r2SCAN+D3(BJ) predicts that Re2S3Se (P-3m1) has a density of 8.245 g/cm³, a mean distance to the nearest neighbour of 2.405 Å, a lattice constant a of 3.239 Å, a lattice constant c of 24.27 Å and a mean distance from the Re site to its 6 nearest neighbours of 2.422 Å.
DFT (PBEsol) gives Ga5Sb4As (R3m) a density of 5.515 g/cm³, a mean distance to the nearest neighbour of 2.586 Å, a lattice constant a of 4.266 Å, a lattice constant c of 52.19 Å and a mean distance from the Sb site to its 4 nearest neighbours of 2.631 Å.
DFT (PBEsol) gives CsCl-type LiAg (Pm3̄m, no. 221) a density of 6.334 g/cm³, a mean distance to the nearest neighbour of 2.694 Å, a lattice constant a of 3.111 Å and a mean distance from the Li site to its 8 nearest neighbours of 2.694 Å. In experiments on LiAg (Pm-3m), the density is 5.99 g/cm³ (CsCl type) and a = 3.168 Å (X-ray diffraction).
r2SCAN meta-GGA gives Na2SrSiS4 (I-4) a density of 2.417 g/cm³ and a mean distance to the nearest neighbour of 2.417 Å. When Na2SrSiS4 (trigonal, R3c) is measured, the density is 2.638 g/cm³ (calculated from X-ray cell).
r2SCAN meta-GGA predicts that InAl₃Se₆ (Cm, no. 8) has a density of 4.682 g/cm³, a mean distance to the nearest neighbour of 2.436 Å, a lattice constant a of 16.85 Å, a lattice constant b of 3.865 Å, a lattice constant c of 7.453 Å and a β of the conventional cell of 102.0 °.
DFT (PBE) predicts that lutetium tantalate (P4̄m2, no. 115) has a density of 10.18 g/cm³ and a lattice constant a of 3.565 Å. Experiment gives LuTaO4 (phase not stated) a density of 9.75 g/cm³.
DFT (PBE) predicts that RuCuNi (P3m1, no. 156) has a density of 9.939 g/cm³, a mean distance to the nearest neighbour of 2.538 Å, a lattice constant a of 2.614 Å, a lattice constant c of 6.307 Å and a mean distance from the Cu site to its 12 nearest neighbours of 2.614 Å.
PBE+D3(BJ) predicts that NaBiO₂ (P4mm, no. 99) has a density of 7.208 g/cm³, a mean distance to the nearest neighbour of 2.248 Å, a lattice constant a of 4.121 Å, a lattice constant c of 3.580 Å and a mean distance from the Na site to its 4 nearest neighbours of 2.283 Å.
DFT (PBEsol) predicts that Heusler Ni₂MgSn has a density of 7.647 g/cm³, a mean distance to the nearest neighbour of 2.638 Å, a lattice constant a of 6.093 Å and a mean distance from the Mg site to its 8 nearest neighbours of 2.638 Å. When it is measured, a = 6.109 Å (Cu2AlMn type (L21)).
DFT (PBEsol) predicts that BaCa₂Sb₂ (Cmc2₁, no. 36) has a density of 4.364 g/cm³, a mean distance to the nearest neighbour of 3.186 Å, a lattice constant a of 5.038 Å, a lattice constant b of 19.31 Å, a lattice constant c of 7.213 Å and a mean distance from the Sb site to its first shell of neighbours of 3.282 Å.
DFT (PBE) predicts that BiGa₂AlN₄ (Pm, no. 6) has a density of 6.678 g/cm³, a mean distance to the nearest neighbour of 1.979 Å, a lattice constant a of 5.597 Å, a lattice constant b of 3.287 Å, a lattice constant c of 5.843 Å and a β of the conventional cell of 93.65 °.
DFT (PBEsol) gives Ga₃AlAs₄ (Cc, no. 9) a density of 4.835 g/cm³, a mean distance to the nearest neighbour of 2.459 Å, a lattice constant a of 8.020 Å, a lattice constant b of 13.89 Å, a lattice constant c of 7.728 Å and a β of the conventional cell of 121.3 °.
DFT (PBE) gives LiCo2S4 (Fd-3m) a density of 3.750 g/cm³, a mean distance to the nearest neighbour of 2.279 Å, a lattice constant a of 9.642 Å and a mean distance from the Co site to its 6 nearest neighbours of 2.266 Å.
DFT-LDA predicts that TiSi₃O₈ (R3m, no. 160) has a density of 1.977 g/cm³, a mean distance to the nearest neighbour of 1.613 Å, a lattice constant a of 5.324 Å, a lattice constant c of 26.70 Å and a mean distance from the Ti site to its 4 nearest neighbours of 1.766 Å.
DFT (PBE) gives In₂CO (Fd3̄m, no. 227) a density of 7.668 g/cm³, a mean distance to the nearest neighbour of 2.376 Å and a lattice constant a of 9.629 Å.
DFT (PBEsol) gives YAlB₂N₄ (P3m1, no. 156) a density of 4.222 g/cm³, a mean distance to the nearest neighbour of 1.714 Å, a lattice constant a of 2.945 Å, a lattice constant c of 20.27 Å and a mean distance from the Y site to its 4 nearest neighbours of 2.120 Å.